{"compound": "orthorhombic RhCo6", "space_group": "Cmcm", "method": "PET-OMat-S (machine-learned potential)", "E_form [eV atom⁻¹]": 0.25}
{"compound": "Ni3Cu", "space_group": "Cmmm", "method": "MACE-MPA-0 (machine-learned potential)", "mean atomic volume [Å³ per atom]": 11.2}
{"compound": "rhombohedral GeBi2Te4", "space_group": "R-3m", "method": "PBE", "remark": "doubtful", "density of electronic states g(E) within roughly 0.2 eV on either side of the Fermi level [states/eV per atom]": 0.277}
{"compound": "tetragonal Sr2ScTaO6", "space_group": "P4/mmm", "method": "PBEsol", "mean atomic volume [Å³ per atom]": 13.2}
{"compound": "trigonal Zn3STe2", "space_group": "P3m1", "method": "Stillinger-Weber (force field)", "remark": "without LO-TO splitting", "maximum zone-center phonon frequency (no LO-TO splitting) [1/cm]": 409}
{"compound": "Ag2CO3", "space_group": "C2/m", "method": "PBE", "hole eff. mass (directional harmonic avg.) [mₑ]": 1.485}
{"compound": "tetragonal Cr5B2Si", "space_group": "I4/mcm", "method": "PET-OMat-S (machine-learned potential)", "mean atomic volume [Å³ per atom]": 10.1}
{"compound": "ZrN", "space_group": "Fm-3m", "system": "at 9 GPa", "method": "PBEsol", "electronic DOS g(E_F) [states/eV per atom]": 0.322, "mean Fermi velocity ⟨v_F⟩ [10⁵ m/s]": 10.50}
{"compound": "tetragonal AuSbO2", "space_group": "P4mm", "method": "r2SCAN+D3(BJ)", "conduction-band effective mass [mₑ]": 0.29}
{"compound": "orthorhombic Fe3NiB4", "space_group": "Imm2", "method": "MACE-MPA-0 (machine-learned potential)", "lowest zone-center optical phonon frequency (negative if imaginary) [1/cm]": 166.9}
{"compound": "tetragonal potassium tetrachloropalladate(II) (K2PdCl4)", "space_group": "I4/mmm", "method": "PBE", "mean atomic volume [Å³ per atom]": 28.1, "observed": "K2PdCl4 (P4/mmm): volume = 28.77 Å³/atom (diffraction)"}
{"compound": "rhombohedral ordered Mg0.625Zn0.375Se", "space_group": "R3m", "method": "MACE-MPA-0 (machine-learned potential)", "mean atomic volume [Å³ per atom]": 20.5}
{"compound": "PbS", "system": "sheet", "method": "PBEsol", "average nearest-neighbor distance ⟨d_NN⟩ [Å]": 2.657, "vertical distance between the top and bottom atoms [Å]": 2.813, "unit-cell parameter a [Å]": 4.161, "average distance from the Pb site to its 3 nearest neighbors [Å]": 2.850}
{"compound": "orthorhombic Ta2ZnSn", "space_group": "Pmmm", "method": "PET-OMat-S (machine-learned potential)", "mean atomic volume [Å³ per atom]": 18.2}
{"compound": "rhombohedral Ni3Se2", "space_group": "R32", "method": "PBEsol", "density of electronic states g(E) within roughly 0.2 eV on either side of the Fermi level [states/eV per atom]": 0.443}
{"compound": "rhombohedral chromium(III) telluride (Cr2Te3)", "space_group": "R-3", "system": "+3.6% strain applied along the [0001] axis", "method": "LDA", "remark": "doubtful", "density of electronic states g(E) within roughly 0.2 eV on either side of the Fermi level [states/eV per atom]": 0.437, "spin polarisation of the electronic states near the Fermi level [%]": 10.18}
{"compound": "L12 Ni3Ge", "method": "PET-OMat-S (machine-learned potential)", "E_form [eV atom⁻¹]": -0.28, "observed": "formation enthalpy = -117 kJ/mol"}
{"compound": "monoclinic TaVO5", "space_group": "C2/m", "method": "PBE", "mean atomic volume [Å³ per atom]": 13.2, "observed": "TaVO5 (Pnma): volume = 16.19 Å³/atom (diffraction)"}
{"compound": "CdSi2", "space_group": "R-3m", "method": "LDA", "E_form [eV atom⁻¹]": 0.26}
{"compound": "beta-quartz silica", "system": "+1.5% isotropic strain within the (10-10) plane", "method": "PBEsol", "remark": "doubtful", "hole eff. mass (directional harmonic avg.) [mₑ]": 2.937}
{"compound": "GeSc2Se2Te2", "space_group": "I-4m2", "system": "+2% biaxial strain in the (001) plane", "method": "r2SCAN", "calculated electronic band gap [eV]": 0.74}
{"compound": "calcite-type ScBO3", "space_group": "R-3c", "system": "+1.2% shear strain between [0001] and [1-100]", "method": "PBEsol", "average nearest-neighbor distance ⟨d_NN⟩ [Å]": 1.530, "shortest O nearest-neighbour distance [Å]": 1.384, "largest O–ligand distance in the first coordination shell [Å]": 1.384}
{"compound": "monoclinic TiSn2Si3O12", "space_group": "P2", "system": "+2% isotropic strain within the (100) plane", "method": "PBEsol", "mean atomic volume [Å³ per atom]": 15.6}
{"compound": "monoclinic ZrTiGe4O12", "space_group": "C2", "method": "PBE", "largest Ge–ligand distance in the first coordination shell [Å]": 1.805}